Calculated properties

crystal & symmetry & experiment & functional & E$_{f}$ [eV/atom] \\
\hline
Pr2Co3OsGe4 & P-4m2 & - & r2SCAN meta-GGA & -0.5 \\
A-type scandium oxide & - & Sc2O3 (Ia-3): formation enthalpy -1918.8 kJ/mol (298 K) & r2SCAN meta-GGA & -3.7 \\
Th$_{3}$PbC$_{2}$ & P6$_{3}$/mmc & - & r2SCAN meta-GGA & -0.5 \\
Th$_{2}$TcAl$_{3}$ & P6$_{3}$/mmc & - & r2SCAN meta-GGA & -0.5 \\
AgMg$_{2}$GaTe$_{4}$ & I$\bar{4}$2m & - & r2SCAN+rVV10 & -0.7 \\
Sr$_{3}$Pd$_{4}$As$_{4}$ & Pmmm & - & r2SCAN+rVV10 & -1.0 \\
B1 lanthanum antimonide & - & formation enthalpy -261.1 kJ/mol (300 K, direct-reaction isoperibol calorimetry) & DFT (PBEsol) & -1.3 \\
Ca$_{2}$Ti$_{3}$O$_{8}$ & C2/m & - & r2SCAN meta-GGA & -3.4 \\
Cd3TeS2 & Cc & - & r2SCAN+rVV10 & -0.7 \\
Y$_{12}$Co$_{6}$Ag & Im$\bar{3}$ & - & r2SCAN meta-GGA & -0.1 \\
monoclinic niobium ditelluride & - & - & rev-vdW-DF2 & -0.5 \\
Na$_{2}$PdS$_{2}$ & Cmc2$_{1}$ & - & HSE06+D3 & -1.0 \\
BaMg$_{2}$S$_{3}$ & Immm & - & r2SCAN meta-GGA & -1.9 \\
ScMg$_{2}$Sn & P4/mmm & - & r2SCAN meta-GGA & -0.4 \\
Bi$_{2}$Sn$_{3}$Se$_{6}$ & Cmcm & - & optB86b-vdW & -0.4 \\
CaTi$_{3}$Bi$_{4}$ & Fmmm & - & r2SCAN meta-GGA & -0.5 \\
K$_{3}$I$_{2}$Br & P$\bar{3}$m1 & - & r2SCAN meta-GGA & -1.8 \\
CaNi4B & P6/mmm & - & r2SCAN meta-GGA & -0.3 \\
scandium(III) selenide & Fddd & - & r2SCAN+rVV10 & -2.0 \\
LiRh & P-6m2 & - & DFT (PBEsol) & -0.1 \\
CrTeCl & P3m1 & - & r2SCAN+rVV10 & -0.9 \\
(ClOF$_{2}$)(AsF$_{6}$) & Pna2$_{1}$ & - & r2SCAN+rVV10 & -1.6 \\
W$_{2}$FeB$_{2}$ & P4/mbm & - & r2SCAN meta-GGA & -0.4 \\
RuAs & Pnma & - & r2SCAN meta-GGA & -0.3 \\
BaGe$_{2}$P$_{2}$ & P4$_{2}$mc & - & r2SCAN meta-GGA & -0.6 \\
Sb$_{2}$AsSe$_{2}$ & C2/m & - & r2SCAN+rVV10 & -0.2 \\
CoRu$_{3}$ & P6$_{3}$/mmc & - & r2SCAN meta-GGA & 0.1 \\
Pb3GeO5 & P21 & - & r2SCANh & -1.5 \\
hexagonal yttrium manganite & P6$_{3}$cm & - & DFT (PBEsol) & -2.7 \\
Li$_{4}$Mn$_{2}$Si$_{3}$O$_{10}$ & C2/c & - & r2SCAN+U & -2.7 \\
Fe4O5 & Cmcm & - & r2SCAN+U & -1.5 \\
Mn$_{2}$RuAl$_{3}$ & Pmma & - & r2SCAN meta-GGA & -0.5 \\